{"compound": "AuS2Sc", "space_group": "R3m, rhombohedral", "method": "hybrid DFT (HSE06)", "calculated band-gap energy [eV]": 1.6}
{"compound": "Cs2O2S2W", "space_group": "C2/c, monoclinic", "system": "-0.75% (001) biaxial strain", "method": "DFT (r2SCAN)", "lowest ω_opt(Γ) (< 0 if imaginary) [cm⁻¹]": 23.70, "mean electronic dielectric constant ε∞": 3.117, "n_avg (long-wavelength limit, mean over directions)": 1.765}
{"compound": "Mg2Ag2Ga2SeS5", "space_group": "P1", "method": "hybrid DFT (HSE06)", "average distance from S to its 4 nearest neighbors [Å]": 2.440}
{"compound": "Na2TlPS4", "space_group": "I-42m", "method": "hybrid DFT (HSE06)", "calculated minimum direct band gap [eV]": 3.905}
{"compound": "ZrNiCuAl", "space_group": "F-43m", "method": "rSCAN", "electronic density of states near the Fermi level (within about 0.2 eV) [states/eV per atom]": 0.416, "avg. Fermi velocity vF [10⁵ m/s]": 3.904}
{"compound": "O6SSb2", "space_group": "C2/c, monoclinic", "method": "DFT (PBEsol)", "bulk modulus K [GPa]": 36}
{"compound": "GaLiPdZr", "space_group": "F-43m, cubic", "method": "DFT (PBEsol)", "lowest ω_opt(Γ) (< 0 if imaginary) [cm⁻¹]": 166.9, "birefringence (ne − no)": 0.000}
{"compound": "BaMgSe4Ti", "space_group": "P4/nbm, tetragonal", "method": "DFT (r2SCAN)", "volume [Å³/atom]": 32}
{"compound": "AuIn3Sc4", "space_group": "P4/mmm, tetragonal", "method": "DFT (r2SCAN)", "electronic density of states near the Fermi level (within about 0.2 eV) [states/eV per atom]": 0.771}
{"compound": "AsLaSSr", "space_group": "R3m, rhombohedral", "system": "applied [11-20]–[0001] shear of +5.4%", "method": "r2SCAN+D3(BJ)-ATM", "lowest ω_opt(Γ) (< 0 if imaginary) [cm⁻¹]": 90.05}
{"compound": "TaSi2", "space_group": "Cmcm", "method": "DFT (LDA)", "volume [Å³/atom]": 14, "lab value": "TaSi2 (P6422): volume = 14.47 Å³/atom (diffraction)"}
{"compound": "scandium monogermanide", "space_group": "Cmcm, orthorhombic", "method": "hybrid DFT (HSE06)", "volume [Å³/atom]": 19}
{"compound": "SnZn3SeTe3", "space_group": "R3m", "method": "PET-OMAD-S (machine-learned potential)", "remark": "without LO-TO splitting", "highest phonon wavenumber at q = 0 (without LO–TO splitting) [cm⁻¹]": 186}
{"compound": "Cd4MgSeTe4", "space_group": "R3m, rhombohedral", "method": "AM05", "CBM effective mass [m₀]": 0.09}
{"compound": "HfRuIrGa", "space_group": "F-43m", "system": "on the lattice of TiRuIrGa", "method": "hybrid DFT (HSE06)", "remark": "doubtful", "calculated band-gap energy [eV]": 0.3}
{"compound": "Br3GaK", "space_group": "C2/m, monoclinic", "method": "DFT (r2SCAN)", "remark": "without LO-TO splitting", "highest phonon wavenumber at q = 0 (without LO–TO splitting) [cm⁻¹]": 311}